DFT results

formula & symmetry & system & experiment & theory & mean atomic volume [Å3/atom] \\
\hline
Pt2SrBaAs2 & P-3m1, no. 164 & uniaxial [11-20] strain of -1% & - & PBEsol & 24.3 \\
Al2Mo & I4_1/amd, no. 141 & +1% (001) biaxial strain & - & PBE & 15.4 \\
alpha-Si3N4 & P31c & +2% biaxial strain in the (0001) plane & unstrained Si3N4 (P31c): volume = 10.49 Å³/atom (diffraction) & PBE & 11.0 \\
Al2TiLa3O9 & P4/mmm, no. 123 & - & - & PET-OMat-S (machine-learned potential) & 11.5 \\
In4SiGe3O14 & R-3m, no. 166 & - & - & PET-OMat-S (machine-learned potential) & 10.7 \\
ZrHf3O8 & P-4m2, no. 115 & - & - & PET-MAD-S 1.6 (machine-learned potential) & 11.2 \\
Co4NbTa & F-43m, no. 216 & - & - & PBEsol & 12.2 \\
MoZrNb2O8 & Pmm2, no. 25 & uniaxial [010] strain of -1.5% & - & MACE-MPA-0 (machine-learned potential) & 11.1 \\
γ′-PdFe3N & - & - & - & r2SCAN & 11.4 \\
W2HfN3 & P-3m1, no. 164 & - & - & r2SCAN & 10.6 \\
fcc Ni & - & uniaxial [110] strain of -1.5% & unstrained Ni (Fm-3m): volume = 10.94 Å³/atom (293 K, diffraction) & RPBE & 11.2 \\
PbSi3CGe3 & Pmm2, no. 25 & - & - & PET-OMat-S (machine-learned potential) & 20.9 \\
Al3In2P2As3 & Imm2, no. 44 & - & - & revPBE+D3(BJ) & 23.4 \\
VNb2Hf2C5 & R3m, no. 160 & at a pressure of 1.5 GPa & - & PBEsol & 11.0 \\
CoIrSi2 & P2_1, no. 4 & - & - & PET-OMat-S (machine-learned potential) & 12.3 \\
ZnPb2S2Te & I4mm, no. 107 & at a pressure of 6 GPa & - & PBE & 25.7 \\
FeNiB2 & P21/m & +0.75% uniaxial strain along [100] & - & PBEsol & 7.7 \\
Ti4BiCa2LiO12 & I4/mmm, no. 139 & at a pressure of 4 GPa & - & LDA & 10.9 \\
NbZrCN & P4/mmm & - & - & PET-OMat-S (machine-learned potential) & 11.8 \\
Cs4As3Cl3 & Cm, no. 8 & -1% (001) biaxial strain & - & PBE+D3 & 43.1 \\
SnS2 & Fd-3m, no. 227 & - & - & PBEsol & 23.1 \\
Ni2Co5Fe7 & P2/m, no. 10 & - & - & PBEsol & 11.0 \\
CsCl-type CdGd & - & - & - & PET-OMat-S (machine-learned potential) & 27.2 \\
GeBiSbTe4 & I-4m2, no. 119 & - & - & MACE-MPA-0 (machine-learned potential) & 33.2 \\